AuCuV2S4 in P-6m2; DFT-PBE; cell length a 3.214 Å; unit-cell edge length c 14.90 Å; ρ_calc 6.109 g/cc; avg. NN distance r_NN 2.287 Å
GeSi2N4 in No. 9; DFT-PBE; cell length a 6.578 Å; length of lattice vector b 9.393 Å; unit-cell edge length c 5.721 Å; ρ_calc 4.239 g/cc; avg. NN distance r_NN 1.762 Å; lattice parameter β (conventional cell) 125.0 degrees
Co2Pb3Ge4O14 in No. 1; PBE+U; cell length a 4.943 Å; length of lattice vector b 8.636 Å; unit-cell edge length c 8.643 Å
Co2Mo2TiSi3 in No. 63, under 2 GPa pressure; DFT-PBE; cell length a 3.501 Å; length of lattice vector b 9.924 Å; unit-cell edge length c 12.13 Å; ρ_calc 6.966 g/cc; avg. NN distance r_NN 2.342 Å; smallest first-neighbour distance of molybdenum 2.550 Å
Mg3PAs in No. 25, (010) in-plane biaxial strain of +3%; DFT-PBEsol; cell length a 4.358 Å; length of lattice vector b 4.267 Å; unit-cell edge length c 6.385 Å; ρ_calc 2.500 g/cc; avg. NN distance r_NN 2.640 Å; smallest first-neighbour distance of arsenic 2.649 Å
bismuth in No. 129; DFT-PBEsol; cell length a 4.547 Å; unit-cell edge length c 3.229 Å; ρ_calc 10.40 g/cc; avg. NN distance r_NN 3.227 Å; vs observed: Bi (native bismuth, R-3m): density = 9.8 g/cm³
Te2V2O9 in Fdd2, +2% biaxial strain in the (001) plane; DFT-PBE; cell length a 7.123 Å; length of lattice vector b 29.63 Å; unit-cell edge length c 7.168 Å; ρ_calc 4.400 g/cc; avg. NN distance r_NN 1.790 Å; smallest first-neighbour distance of vanadium 1.622 Å; vs observed: Te2V2O9 (Fdd2): a = 6.794, b = 28.01, c = 7.218 Å (diffraction, on the paper's own axes)
Zn4PtFeMn2 in No. 47, -1% [100] uniaxial strain; DFT-PBEsol; cell length a 2.677 Å; length of lattice vector b 5.297 Å; unit-cell edge length c 7.350 Å; ρ_calc 9.915 g/cc; avg. NN distance r_NN 2.606 Å; smallest first-neighbour distance of platinum 2.649 Å